Computed values

Calculations on AgInSe2 in R3m with DFT (LDA) yield a volume of 27 Å^3/atom. When AgInSe2 (I-42d) is measured, the volume is 27.27 Å³/atom (diffraction). With revPBE, we obtain for MoWTaP₃ in P3m1 (remark: doubtful: the k-mesh, or the interpolation on it, may be too coarse) a density of states within about 0.2 eV of the Fermi energy of 0.436 states/eV per atom. Calculations on Fe₂Sr₂OS₂F₂ in I4/mmm with PW91 yield a magnetic moment of 0.7 Bohr magnetons per atom. Calculations on Hf₂CaSrO₆ in I4̄2m (same cell size and shape as SrCaTi₂O₆) with DFT (PBE) yield a CBM effective mass of 0.89 mₑ. With AM05+U, we obtain for VFeBa₂O₆ in Pmm2 a density of states within about 0.2 eV of the Fermi energy of 0.076 states/eV per atom, a degree of spin polarisation around EF of 69.24 % and a max. atomic spin moment ms of 4.217 μ_B. Calculations on TaW2Mo in C2/m (C2/m order with 67% unlike pairs) with EAM (force field) yield a volume of 16 Å^3/atom. Calculations on AlCuAg in P3m1 with DFT (PBEsol) yield a crystal density of 7.552 g/cc, a mean NN distance of 2.598 Å, an a-axis lattice constant of 2.808 Å, a c of 6.387 Å and a mean Ag-site bond distance (CN = 12) of 2.778 Å. Calculations on an isolated sheet of PbSe (εyy = +1%, other strain components zero, y in-plane and ⊥ shortest lattice vector) with revPBE yield an orientationally averaged effective hole mass (harmonic average) of 0.128 mₑ.